formula	symmetry	method	remark	computed band gap [eV]	observed
Au1 Cs1 Se3 Si1	C2/m, monoclinic	r2SCAN+rVV10	-	1.82	-
Bi17 Nb1 O36 Y6	P1, triclinic	r2SCAN	-	1.29	-
C7 P1 S8 Y16	P-1, triclinic	HSE06	-	0.00	-
Ba15 Mo1 Sn8 Te24	P1, triclinic	PBEsol	-	0.00	-
Ga3 O7 Sm1 Sr1	Cmm2, orthorhombic	HSE06	4f levels left out	5.00	-
InGaSnO5	Pnma	HSE06	-	3.36	-
La2 Mg1 O6 Pd1	P2$_1$/c, monoclinic	HSE06	-	3.52	-
Ca8 Mn15 Na1 Sb16	Cm, monoclinic	HSE06	-	0.00	-
rock-salt MgSe	-	HSE06	-	2.65	MgSe (zinc blende, F-43m): band gap 4.05 eV (300 K)
S1 Se3 Ti3	P6$_3$/m, hexagonal	r2SCAN+rVV10	-	0.00	-
F5 Li1 Ni2	Cmcm, orthorhombic	r2SCAN	-	3.20	-
Cu2 S5 Sr2 Zr1	C2/m, monoclinic	r2SCAN	-	0.29	-
Ge2 I6 Pb1	P-31m, trigonal	G0W0 with spin-orbit coupling	-	2.63	-
N3 Sn2 Ti5	R-3m, rhombohedral	r2SCAN+rVV10	-	0.00	-
Ru1 S1	F-43m, cubic	r2SCAN	-	0.00	-
N4 Sr4 Zr1	P-1, triclinic	evGW0	-	1.94	-
Pd13Si2	P-1	r2SCAN	-	0.00	-
CaPb15O16	Cm	HSE06+D3	-	3.00	-
Cr7 O32 Se1 Sr8	P1, triclinic	r2SCAN	-	3.15	-
Ca1 Te4 Y2	P2/m, monoclinic	r2SCAN	-	0.97	-
tetradymite-type Bi$_2$Te$_2$Se	-	r2SCAN+rVV10	-	0.54	band gap 0.3 eV
Ca3 In8 Li3	Immm, orthorhombic	r2SCAN+rVV10	-	0.00	-
Bi1 Si1 Te3	P-31m, trigonal	HSE06	-	1.25	Bi1 Si1 Te3 (R-3): band gap 0.25 eV (infrared absorption edge)
Ag1 Cs1 Sn3	I4mm, tetragonal	r2SCAN+rVV10	-	0.00	-